We ran r²SCAN on the Pd₅PbSb (112) surface (space group P4/mmm) and found that its surface energy is 0.97 J/m^2.
When the sigma-Nb₂Pt (211) surface is calculated with r²SCAN, the surface energy is 2.64 J/m^2.
When Cs2Ag2SnTe4 (space group C222) is calculated with r2SCAN+rVV10, the D_calc is 5.48 g/cm3, the energy relative to competing phases is 46 meV/atom and the atomisation energy per atom is 2.97 eV/atom.
We ran r2SCAN, against HSE06's band edges on interstitial N in La6WO12 (space group R-3) and found that its depth of the donor charge transition level from the CBM is 2.75 eV, its energy of the defect's acceptor level (E_VBM = 0) is 2.57 eV and its trap depth of the deepest defect level, relative to the nearest band edge is 2.00 eV.
We ran r²SCAN on Y2NiMnO6 (space group P21/c) and found that its net spin moment is 0.50 μB per atom. Experimentally, it has a saturation moment per atom of 0.485 μB (polycrystal, magnetisation at 5 K and 5 T).
We ran r²SCAN on Sc₄O (space group P2/m) and found that its D_calc is 3.38 g/cm3, its energy relative to competing phases is 30 meV/atom, its atomisation energy per atom is 5.05 eV/atom and its Fermi-level density of states is 0.79 per eV per atom.
When Ba₃Fe₂O₆ (space group I4/mmm) is calculated with HSE06, the calculated E_gap is 2.96 eV.
When the Sc₄MgRh (100) surface (space group F4̄3m) is calculated with r²SCAN, the surface energy is 1.28 J/m^2.
When the trirutile Cr₂WO₆ (110) surface (on: cation, u: Cr 0 W 0) is calculated with r2SCAN+U with 0 eV on Cr and 0 eV on W (remark: with the H2O and NH3 split), the E_ads(H₂O) − E_ads(NH₃) on a metal or metalloid ion is -0.35 eV.
We ran r2SCAN+rVV10 on Ca₃PdGe₃ (space group Cmcm) and found that its elongation of the Wulff shape is 1.18, its flatness of the crystal's equilibrium form is 1, its fraction of the Wulff shape covered by the predominant {hkl} family is 31 %, its weighted surface energy of the Wulff shape is 1.006 J/m^2, its 5 nm particle formation energy is -0.582 eV/atom and its Wadell sphericity of the Wulff polyhedron is 0.95.
When BiPd2Te3 (space group P21) is calculated with r²SCAN, the D_calc is 8.90 g/cm3, the energy relative to competing phases is 24 meV/atom, the atomisation energy per atom is 3.20 eV/atom and the Fermi-level density of states is 0.54 per eV per atom.
We ran HSE06 with spin-orbit coupling on NbS₂Br₂ (space group C2/m) and found that its difference between the direct and fundamental band gaps (HSE06+SOC) is 0.01 eV and its spin–orbit lowering of the HSE06 gap E_g is 0.01 eV.